Simulation summary

PBEsol gives Mg5S2SeTe2 in R3m a mean electron mass of 0.22 m_e.
r²SCAN predicts that Rb3AgF4 in #71 has a mean electronic relative permittivity of 2.297 and a long-wavelength refractive index (mean over directions) of 1.516.
HISS gives CrB-type ScSi (uniaxial strain ∥ [010]: -3%, transverse dimensions constant) a calculated band gap of 0.00 eV. In experiments on unstrained ScSi (Cmcm), the band gap is 0 eV (metallic, no gap).
PBEsol gives elpasolite Cs2AgBiCl6 (-0.8% equibiaxial strain in (001)) a volume of 30.2 Å³/atom. In experiments on unstrained Cs2AgBiCl6 (Fm-3m), the volume is 31.43 Å³/atom (293 K, diffraction).
PET-OMAD-S (machine-learned potential) gives Pt2MgGa in P4/mmm an energy of formation of -0.72 eV/atom.
PBEsol+D3 gives SnSe2O6 in #14 (-2.4% equibiaxial strain in (100)) a calculated band gap of 3.43 eV.
LDA predicts that InGa2PSb2 in #156 (under 6 GPa pressure) has a density of states within about 0.2 eV of the Fermi level of 0.089 states/eV per atom.
vdW-DF-cx predicts that HfMoPt4 in #47 has an energy of formation of -0.69 eV/atom.